Computed values

Within HSE, orthorhombic SrCaCuGa in No. 38 (remark: doubtful: it includes the strain energy of another functional's geometry) is found to have a formation energy per atom of -0.23 eV/atom.

Within r²SCAN+rVV10+SOC, trigonal In3P2Sb in No. 156 is found to have a formation energy per atom of -0.25 eV/atom.

Within MACE-MPA-0 (machine-learned potential), orthorhombic BaAl2O4 in No. 40 (under biaxial strain of +2% in the (001) plane) is found to have a volume per atom of 15.8 Å3/atom. Experimentally, unstrained BaAl2O4 (P6322) has a volume of 14.82 Å³/atom (diffraction).

Within r²SCAN, rhombohedral MgZr2N in No. 160 is found to have an ab-plane electron-phonon resistivity at 300 K of 28.45 μΩ cm, a c-axis resistivity due to electron-phonon scattering at 300 K of 44.41 μΩ cm, an electron-phonon coupling constant λ of 0.395 and an electronic mean free path at T = 300 K of 5.497 nm.

Within DFT-LDA, CrB-type NbB is found to have a formation energy per atom of -0.80 eV/atom.

Within DFT-LDA, monoclinic Cs2Rb2Au2HCl in No. 10 (remark: doubtful: it includes the strain energy of another functional's geometry) is found to have a mixing enthalpy with respect to P2/m Cs4Au2HCl and P2/m Rb4Au2HCl of 3.446 meV/atom.

orthorhombic RhGeO4 in No. 65 (under uniaxial strain of +2% in the [010] direction) was studied in GGA-PBEsol (remark: without LO-TO splitting), where its highest phonon wavenumber at q = 0 (without LO–TO splitting) equals 756 cm-1.

orthorhombic Ti2ZnGe3 in No. 38 was studied in GGA-PBEsol, where its softest optical mode frequency at q = 0 (negative if unstable) equals 91.96 cm-1.

Within rVV10+SOC, rhombohedral VSe2 in No. 166 (same cell size and shape as TaSe2) is found to have an electronic DOS in a window of about ±0.2 eV centered on the Fermi energy of 0.629 states/eV per atom, a highest spin moment of any atom of 1.163 Bohr magnetons and a max. abs. orbital moment on a single atom of 0.018 Bohr magnetons.

10H-SiC in P3m1 (+1% biaxial strain in the (10-10) plane, other dimensions held) was studied in DD-r²SCANH, where its calculated E_g equals 3.14 eV. In experiments on unstrained SiC (6H, P63mc), the band gap is 3.0 eV (298 K).

triclinic CsTlCuAgBr3Cl in No. 1 was studied in r²SCAN+SOC, where its harmonic mean of the directional hole effective masses equals 1.695 m0 and its mixing enthalpy with respect to P1 CsTlCu2Br3Cl and P1 CsTlAg2Br3Cl equals -5.636 meV/atom.

Al4N3Sb in Pm was studied in r²SCAN (remark: without LO-TO splitting), where its highest phonon wavenumber at q = 0 (without LO–TO splitting) equals 800 cm-1.

Within HSE, rock-salt YN in Fm-3m (-3% uniaxial strain along [001]) (remark: without LO-TO splitting) is found to have a highest phonon wavenumber at q = 0 (without LO–TO splitting) of 313 cm-1.

Within PET-OMAD-S (machine-learned potential), monoclinic Ag3AuAl in No. 8 is found to have a bulk modulus B_0 of 116 GPa.

Within PET-OMAD-S (machine-learned potential), tetragonal AgCu5 in No. 123 (under uniaxial strain of -1.5% in the [110] direction) is found to have a ΔE vs. the undeformed cell of 0.733 meV/atom and a stress along the uniaxial loading direction (positive for tension) of -1.240 GPa.

Within PBEsol+DMFT, K2PdS2 in Cmc21 is found to have a calculated E_g of 1.66 eV.

cubic ordered Si0.375Ge0.625 in No. 215 was studied in GGA-PBEsol, where its mean phonon thermal conductivity κ_ph at a temperature of 300 K equals 59.04 W/mK and its orientation-averaged phonon thermal conductivity at 300 K for isotopically pure material equals 67.99 W/mK.

rhombohedral AgHg2Ga in No. 160 was studied in GGA-PBEsol, where its Debye characteristic temperature from elastic data equals 127.0 K.

ScAlO3 in R3c was studied in r²SCAN (remark: without LO-TO splitting), where its highest phonon wavenumber at q = 0 (without LO–TO splitting) equals 719 cm-1.

monoclinic Al3P2Sb in No. 8 (same cell size and shape as Ga3P2Sb) was studied in HISS, where its calculated E_g equals 1.38 eV.

Al6P4AsSb in P3m1 was studied in r²SCAN (remark: doubtful), where its c-axis component of the lattice thermal conductivity tensor at 300 K equals 11.76 W/mK.

Within r²SCAN, CaInGaTe2S2 in P1 is found to have a volume per atom of 30.2 Å3/atom.

orthorhombic AlPt in No. 51 was studied in GGA-PBEsol, where its formation energy per atom equals -0.94 eV/atom. In experiments on AlPt (P213), the formation enthalpy is -47.95 kcal/mol (298 K).

trigonal LaScNi2Al2 in No. 164 was studied in WC, where its volume per atom equals 18.3 Å3/atom.

Within GGA-PBEsol, tetragonal K2CdSnS4 in No. 82 (under an applied pressure of 1 GPa) is found to have a volume per atom of 26.9 Å3/atom.

trigonal Pb2Sn2ZnTe5 in No. 156 was studied in GGA-PBEsol, where its volume per atom equals 31.9 Å3/atom.

Within SevenNet-l3i5 (machine-learned potential), hexagonal KLuO2 in No. 194 is found to have a volume per atom of 15.5 Å3/atom.

Within GFN1-xTB (tight binding), orthorhombic Ga4As3Bi in No. 38 (remark: without LO-TO splitting) is found to have a highest phonon wavenumber at q = 0 (without LO–TO splitting) of 206 cm-1.

monoclinic Al3GaTeSe2S in No. 6 was studied in r²SCAN+D3(BJ), where its average bond length from Ga to its 4 closest atoms equals 2.522 Å and its average bond length from Al to its 4 closest atoms equals 2.469 Å.

HfTeSe in C2/m (+1.5% biaxial strain in the (100) plane) was studied in rVV10 (remark: without LO-TO splitting), where its highest phonon wavenumber at q = 0 (without LO–TO splitting) equals 187 cm-1.

Within HISS, tetragonal YbLu3Co8 in No. 115 (remark: doubtful: it includes the strain energy of another functional's geometry) is found to have a mixing enthalpy with respect to Fd-3m YbCo2 and Fd-3m LuCo2 of 3.799 meV/atom.

cubic PtCo3 in No. 221 was studied in HSE, where its electronic DOS in a window of about ±0.2 eV centered on the Fermi energy equals 0.386 states/eV per atom, its degree of spin polarisation around E_F equals -64.31 % and its highest spin moment of any atom equals 2.195 Bohr magnetons.